Computed values

Crystal, Space group, Case, Theory, Remark, Result, experiment
trigonal In₄Al₂P₃As₃, "P3m1, trigonal", at 4 GPa, HSE06 hybrid DFT, -, calculated band gap 1.7 eV, -
cubic Ca₃AsBr₃, "Pm3̄m, cubic", -, DFT (PBEsol), -, static ε_r 11, -
rhombohedral scandium selenide (Sc₂Se₃), "R3̄, rhombohedral", -, r2SCAN+D3(BJ), -, electron band mass 1.06 mₑ, -
orthorhombic calcium magnesium oxide (CaMgO₂), "Pmmn, orthorhombic", "+2.4% biaxial strain in the (001) plane, other dimensions held", DFT (PBEsol), -, elastic strain energy 12.38 meV per atom; ⟨σ_∥⟩ (tension positive) 6.823 GPa, -
orthorhombic ordered CsCo₂Se₁.₅S₀.₅, "Amm2, orthorhombic", -, GAM, -, DOS near E_F (about ±0.2 eV) 0.787 states/eV per atom; near-E_F spin polarization -85.04 %; largest local magnetic moment (spin contribution) 2.141 Bohr magnetons, -
tetragonal zinc aluminum tin phosphide (ZnAl₂SnP₄), "I4̄2m, tetragonal", on the lattice of ZnAl2SnAs4, PET-OMAD-S (machine-learned potential), without LO-TO splitting, maximum zone-center phonon frequency (no LO-TO splitting) 363 1/cm, -
tetragonal ordered Cd₀.₅Zn₀.₅GeSb₂, "I4̄, tetragonal", -, optPBE-vdW, -, ΔE_f 0.0 eV per atom, -
fluorite-type AuAl₂, -, +2.4% biaxial strain in the (001) plane, DFT-LDA, without LO-TO splitting, maximum zone-center phonon frequency (no LO-TO splitting) 292 1/cm, -
cubic Au-Ag-Sn compound AuAgSn, "F4̄3m, cubic", -, DFT-LDA, -, mean atomic volume 21 Å³ per atom, -
tetragonal Mo-Rh-Pt compound Mo₂RhPt, "P4/mmm, tetragonal", -, DFT (PBEsol), -, ΔE_f -0.3 eV per atom, -
L10 FePt, -, at 6 GPa, WC, -, DOS near E_F (about ±0.2 eV) 0.656 states/eV per atom; average Fermi velocity 5.058 10⁵ m/s; near-E_F spin polarization -36.16 %; largest local magnetic moment (spin contribution) 2.895 Bohr magnetons, "FePt (P4/mmm): ordered moment = 2.8 μB (for Fe, by neutron diffraction, on a bulk sample)"
Au2In2SeS3, Cm, -, HSE06 hybrid DFT, -, mean atomic volume 28 Å³ per atom, -
tetragonal Ta-W-Al compound Ta₂W₂Al, "I4/mmm, tetragonal", on the lattice of Ta2W2Cu, r2SCAN meta-GGA, -, lowest Γ-point phonon frequency excluding acoustic modes (imaginary reported as negative) 101.9 1/cm, -
tetragonal Zr-Mn-Pt compound ZrMnPt, "P4/nmm, tetragonal", -, r2SCAN+SOC, not the ground state, net magnetization 1.5 Bohr magnetons per atom, -
tetragonal lanthanum cobalt nickel arsenide (LaCoNiAs₂), "I4̄m2, tetragonal", -3% uniaxial strain along [001], rMS-RPBEl, doubtful: it relaxed to a cell whose proportions differ from the given one's by over 8%, mean atomic volume 17 Å³ per atom, -
trigonal platinum silver boride (Pt₂AgB), "P3̄m1, trigonal", -, HSE12s, doubtful: it relaxed to a cell whose proportions differ from the given one's by over 8%, mean atomic volume 14 Å³ per atom, -
tetragonal Ga₂Te₂Se, "I4₁md, tetragonal", -, PET-OMat-S (machine-learned potential), -, ΔE_f -0.4 eV per atom, -
Ni2AuCd, P4/mmm, +1% uniaxial strain along [100], r2SCAN meta-GGA, -, DOS near E_F (about ±0.2 eV) 0.917 states/eV per atom; average Fermi velocity 3.028 10⁵ m/s; elastic strain energy 0.146 meV per atom; σ_uniaxial (tensile > 0) 0.687 GPa, -
tetragonal In₃SbSe₂, "I4/mmm, tetragonal", "+2.4% uniaxial strain along [110], other dimensions held", DFT (PBEsol), -, calculated band gap 0.0 eV, -
BaMgZrSe4, P4/nbm, "+2.4% biaxial strain in the (001) plane, other dimensions held", r2SCAN meta-GGA, -, ⟨d_NN⟩ 2.694 Å; minimum first-shell distance around Mg 2.635 Å; longest center-to-vertex distance in the Mg coordination polyhedron 2.635 Å, -
hcp In, -, -, r2SCAN+SOC, -, DOS near E_F (about ±0.2 eV) 0.465 states/eV per atom, -
tetragonal CsAgPo, "P4/nmm, tetragonal", -, r2SCAN meta-GGA, -, mean atomic volume 39 Å³ per atom, -
monoclinic ordered La₂GaSi₀.₅Ge₂.₅, "C2, monoclinic", -, r2SCAN meta-GGA, -, mean atomic volume 23 Å³ per atom, -
tetragonal Mg-Y-Sc-Ni compound MgYScNi₂, "I4̄m2, tetragonal", -, DFT (PBEsol), -, K_0 84 GPa, -